Computed values

Task: estimate the MS1 result for Ag2GeS2Te (Imm2) (+1.5% shear strain between [001] and [100]).
Answer: calculated minimum direct band gap 0.331 eV

Task: estimate the BLYP result for CuAg5As2S8 (#5) (at 2 gigapascals).
Answer: calculated minimum direct band gap 0.577 eV

Task: estimate the SevenNet-l3i5 (machine-learned potential) result for cubic STO (#221) (under biaxial strain of -2.4% in the (111) plane).
Answer: total energy per atom referenced to zero strain 15.15 meV per atom and direction-averaged in-plane stress σip (positive for tension) -8.493 GPa

Q: What does PBEsol+SOC give for WMo2TiSe8 (P3m1)?
A: The near-Fermi-level density of states (DOS, window half-width ≈ 0.4 eV) is 0.201 states/eV per atom.

Task: estimate the PBEsol result for Pt4Co4Al (#139).
Answer: mean atomic volume 12.9 A^3/atom

Q: What does LDA give for AuAgIn2 (#156)?
A: The near-Fermi-level density of states (DOS, window half-width ≈ 0.2 eV) is 0.388 states/eV per atom and the average Fermi velocity is 8.048 10⁵ m/s.

Q: What does vdW-DF-cx give for Mg2ZnHgTe4 (#38) (remark: doubtful: it includes the strain energy of another functional's geometry)?
A: The energy relative to the Pm ordering is -0.085 meV per atom.

Q: What does PBEsol+D3 give for ZnGa2Po4 (#39) (remark: doubtful: it includes the strain energy of another functional's geometry)?
A: The energy relative to the I-4 ordering is 8.257 meV per atom.

Task: estimate the r²SCAN result for RbCrI3 (#12) (ferromagnetic (001) planes stacked antiferromagnetically).
Answer: highest spin magnetic moment among all atomic sites 3.722 μ_B

Task: estimate the MGGAC result for Al3GaSe6 (#8) (+3% biaxial (001) strain at constant perpendicular cell length).
Answer: conduction-band effective mass 0.50 m₀

Q: What does CAM-B3LYP give for Sn3PbO8 (#6) (+2% biaxial (001) strain at constant perpendicular cell length)?
A: The onset energy of strong light absorption (abs. coeff. 10/μm) is 5.301 eV, the power reflection coefficient at 589 nm is 10.23 %, the index of refraction at 589 nm is 1.940, the extinction coefficient at 589 nm is 0.000, the index of refraction at 193 nm is 2.255 and the extinction coefficient at 193 nm is 0.494.

Task: estimate the TPSS result for Sc5Ag4In (#123) (under biaxial strain of +1.5% in the (001) plane).
Answer: near-Fermi-level density of states (DOS, window half-width ≈ 0.2 eV) 0.906 states/eV per atom

Task: estimate the mBEEF result for Mn2Rh3Sb (P-3m1) (+3% biaxial strain in the (0001) plane, other dimensions held).
Answer: net spin moment 1.67 μB/atom

Q: What does HSE06 give for Sb2AsTe (R-3m) (on the lattice of Bi2AsTe)?
A: The calculated band gap is 0.00 eV.

Q: What does rVV10 give for C7H5N (cyanobenzene) (#7)?
A: The mean atomic volume is 10.2 A^3/atom.
When it is measured, the volume is 10.72 Å³/atom (135 K, diffraction).

Q: What does HSE06 give for Ga4Al2PSb5 (#146) (under biaxial strain of -3% in the (10-10) plane)?
A: The calculated band gap is 0.53 eV.

Q: What does HSE06 give for Ag3SO4F (#215) (under biaxial strain of -3.6% in the (001) plane)?
A: The mean atomic volume is 14.1 A^3/atom.

Task: estimate the WC result for GeC2N4 (Pn-3m) (on the lattice of SiC2N4).
Answer: calculated band gap 4.66 eV

Q: What does r²SCAN give for SrTeWO6 (#143) (cell parameters taken from BaTeWO6)?
A: The elastic constant C33 is 44.51 GPa, the elastic constant C44 is 21.03 GPa, the Poisson's ratio (Hill) is 0.275, the longitudinal wave velocity of the polycrystalline aggregate is 3.585 km/s, the transverse sound velocity vt of the polycrystalline aggregate is 1.996 km/s and the ΘD (elastic) is 261.1 K.

Task: estimate the GAM result for Pb4SSe2Te (R3m) (R3m order with 10% unlike pairs) (remark: doubtful: it includes the strain energy of another functional's geometry).
Answer: energy per atom referenced to the R3m-ordered phase with 20% unlike pairs 0.094 meV per atom

Q: What does r²SCAN give for Fe3Pd2Ni (#74) (under biaxial strain of +0.8% in the (001) plane)?
A: The net spin moment is 1.75 μB/atom.

Task: estimate the PBEsol+D3(BJ) result for Cu3ClI2 (#44).
Answer: calculated band gap 1.38 eV

Q: What does r²SCAN give for Cd5BeSSe5 (#156)?
A: The D_calc is 5.211 g cm⁻³, the mean nearest-neighbor separation is 2.535 Å, the a-axis lattice constant is 4.189 Å, the cell parameter along the c axis is 20.93 Å and the mean distance between the beryllium site and the 4 closest atoms is 2.408 Å.

Q: What does SOGGA give for ScCr2Ge2 (I4/mmm) (-0.5% biaxial strain in the (001) plane)?
A: The net spin moment is 0.00 μB/atom.

Q: What does PBEsol+DMFT give for tetragonal bilayer strontium ruthenate (under biaxial strain of -2% in the (110) plane)?
A: The long-time d-shell moment in the paramagnet (maximum over sites) is 1.204 μ_B, the largest unscreened (instantaneous) d-shell local moment is 1.829 μ_B and the quasiparticle mass enhancement is 2.702.

Q: What does PBEsol give for FeIr6Cu (#123)?
A: The net spin moment is 0.31 μB/atom.

Task: estimate the PET-OMAD-S (machine-learned potential) result for Pb4GeS5 (#79) (under biaxial strain of -0.8% in the (001) plane).
Answer: total energy per atom referenced to zero strain 1.461 meV per atom and direction-averaged in-plane stress σip (positive for tension) -1.202 GPa

Task: estimate the r²SCAN result for CaSe2 (#15).
Answer: incompressibility 43 GPa

Task: estimate the BEEF-vdW result for MgCd5S6 (#21).
Answer: calculated minimum direct band gap 1.445 eV

Task: estimate the r²SCAN result for Mg2PbH6 (#162).
Answer: calculated band gap 1.07 eV

Q: What does OFR2 give for TiFeSi2 (#225)?
A: The mean atomic volume is 12.5 A^3/atom.
As measured, TiFeSi2 (Pbam) has a volume of 13.05 Å³/atom (diffraction).

Q: What does GW (G0W0 from PBE) give for Ge2SSe (#31) (under biaxial strain of +1.6% in the (010) plane)?
A: The calculated band gap is 1.49 eV.
In the lab, unstrained Ge2SSe (alloy, Pnma) shows a band gap of 1.38 eV (polarised absorption and photoreflectance).